Calculated properties

Nb$_{4}$TiC$_{4}$ [#87], -1% uniaxial strain along [110]
functional: DFT (PBEsol)
mean atomic volume: 12 Å^3/atom

Zr2Ta2CN3 [Imm2]
functional: DFT (PBEsol)
mean atomic volume: 12 Å^3/atom

AlCuAg [#74]
functional: DFT-LDA
mean atomic volume: 14 Å^3/atom

Cu$_{3}$Y$_{3}$CdMg$_{2}$ [#38], -2.25% biaxial strain in the (001) plane
functional: DFT (PBEsol)
mean atomic volume: 20 Å^3/atom

SnBa$_{2}$Se$_{2}$S$_{2}$ [#11]
functional: SevenNet-l3i5 (machine-learned potential)
mean atomic volume: 33 Å^3/atom

Ta$_{2}$Se$_{3}$ [#11], -0.75% biaxial strain in the (100) plane
functional: PET-OMAD-S (machine-learned potential)
mean atomic volume: 19 Å^3/atom

MnCu$_{2}$GeS$_{4}$ [#121], -1% biaxial strain in the (001) plane
functional: SevenNet-0 (machine-learned potential)
mean atomic volume: 19 Å^3/atom

V2PdCu [P4/mmm]
functional: PET-OMat-S (machine-learned potential)
mean atomic volume: 13 Å^3/atom

Bi$_{4}$CuAu$_{4}$ [#121]
functional: r2SCAN meta-GGA
mean atomic volume: 24 Å^3/atom

Al$_{4}$CoRu$_{3}$ [#139]
functional: MACE-MPA-0 (machine-learned potential)
mean atomic volume: 13 Å^3/atom

Ca2SSe [I-42d]
functional: AM05
mean atomic volume: 33 Å^3/atom

MnZn12 [Im-3]
functional: r2SCAN meta-GGA
mean atomic volume: 15 Å^3/atom

RuTeCl [#2], P-1 order with 54% unlike pairs
functional: r2SCAN+rVV10
mean atomic volume: 23 Å^3/atom

ordered Sn$_{0.2}$Ge$_{0.8}$Se [#71], -1% uniaxial strain along [001]
functional: DFT (PBEsol)
mean atomic volume: 22 Å^3/atom

C15H15N3O2 [P-1], at 4 GPa
functional: SevenNet-0+D3(BJ) (machine-learned potential)
mean atomic volume: 7 Å^3/atom
lab value: C15H15N3O2 (P-1) at ambient pressure: volume = 9.46 Å³/atom (120 K, diffraction)

ordered LiIn$_{0.5}$Ga$_{0.5}$SeTe [#42]
functional: r2SCAN meta-GGA
mean atomic volume: 28 Å^3/atom